1. Pb₂TiSnO₆ [No. 99], +1% biaxial strain in the (001) plane: GGA-PBEsol V/N 13.1 A^3/atom
2. InGa₄AlAs₆ [No. 156], -0.5% uniaxial strain along [0001]: PET-OMat-S (machine-learned potential) V/N 24.6 A^3/atom
3. Na₂ZrWS₄ [No. 187], +1% biaxial strain in the (11-20) plane: GGA-PBE lattice parameter along the a axis 3.540 Å, unit-cell parameter c 14.28 Å, mass density 4.866 g cm⁻³, avg. NN distance rNN 2.598 Å, minimum first-shell distance around Zr 2.604 Å, longest Zr–X distance (X = first-shell neighbor) 2.617 Å
4. ordered Hf₀.₅Ti₀.₅Si [No. 11], -1.6% uniaxial strain along [100]: optB88-vdW calculated band gap 0.00 eV
5. rhenium ditelluride [No. 205]: rVV10 heat of formation 0.31 eV atom⁻¹
6. Hf₃Ge₂SiN₈ [No. 6]: AM05 heat of formation -1.01 eV atom⁻¹
7. CaSrAl₇Ge [No. 99], on the lattice of BaSrAl7Ge: GGA-PBE avg. NN distance rNN 2.808 Å, mean bond length between the Ca site and its 16 nearest neighbours 3.515 Å
8. Fe5Ni [P-6m2], on the lattice of Ru5Ni: GGA-PBEsol magnetic moment per atom 2.39 μB/atom
9. cubic barium zirconium oxide, +2% biaxial strain in the (111) plane, other dimensions held: HSE06@PBE calculated lowest direct bandgap 5.035 eV; vs experiment: unstrained BaZrO3 (cubic perovskite, Pm-3m): smallest direct gap 5.3 eV (Γ-Γ)
10. GaAlO₃ [No. 155], +1.5% biaxial strain in the (0001) plane: GW (G0W0 from PBE) calculated lowest direct bandgap 6.007 eV; vs experiment: GaAlO3 (alloy, R-3c): band gap 6.45 eV (film, XPS energy-loss onset)
11. In₃GaSe₃S [No. 156], -1.2% biaxial strain in the (0001) plane: PET-OMat-S+D3(BJ) (machine-learned potential) E(ε) − E(0) 2.286 meV per atom, ⟨σ∥⟩ (tension positive) -1.143 GPa
12. Sr2TiRuO6 [I4/m], -1.2% biaxial strain in the (001) plane: GGA-PBE lattice strain perpendicular to the (001) planes 0.913 %
13. mitrofanovite Pt₃Te₄, +1.6% biaxial strain in the (0001) plane: PBE+D3(BJ) lattice strain perpendicular to the (0001) planes -1.861 %
14. tungsten mononitride [No. 186]: r²SCAN Debye temperature from elastic constants 327.1 K
15. titanium(IV) oxide(B) [No. 12], at 6 GPa: GGA-PBE lowest zone-center optical phonon frequency (negative if imaginary) 120.6 1/cm
16. Pt₆AgZn [No. 123], -0.5% uniaxial strain along [100]: PET-OMAD-S (machine-learned potential) V/N 14.9 A^3/atom
17. α-moly disilicide, -1.2% uniaxial strain along [001]: GGA-PBEsol N(E) within ~0.2 eV of EF 0.083 states/eV per atom
18. Hf₂ZrTiN₄ [No. 10]: MACE-MPA-0 (machine-learned potential) lowest zone-center optical phonon frequency (negative if imaginary) 85.38 1/cm
19. MgSc₂O₄ [No. 139]: SevenNet-l3i5 (machine-learned potential) V/N 11.3 A^3/atom
20. SiAl2 [I4/mmm]: GGA-PBE (remark: doubtful) average vF 12.30 10⁵ m/s
21. rhodium monosilicide [No. 14], -1.5% biaxial strain in the (100) plane, other dimensions held: vdW-DF-cx (remark: doubtful) N(E) within ~0.2 eV of EF 0.077 states/eV per atom
22. rock-salt CsCl [Fm-3m]: HSE06@PBE calculated lowest direct bandgap 6.323 eV; vs experiment: CsCl (Pm-3m): band gap 8.4 eV (approximate, exciton absorption not clearly separated, optical absorption)
23. AgPb₄Se₄S₄ [No. 160]: PET-OMAD-S (machine-learned potential) heat of formation -0.06 eV atom⁻¹
24. Cs2PtBr6 [Fm-3m], on the lattice of Cs2PtCl6: GGA-PBEsol calculated band gap 0.97 eV; vs experiment: unstrained Cs2PtBr6 (Fm-3m): optical gap 1.88 eV (powder)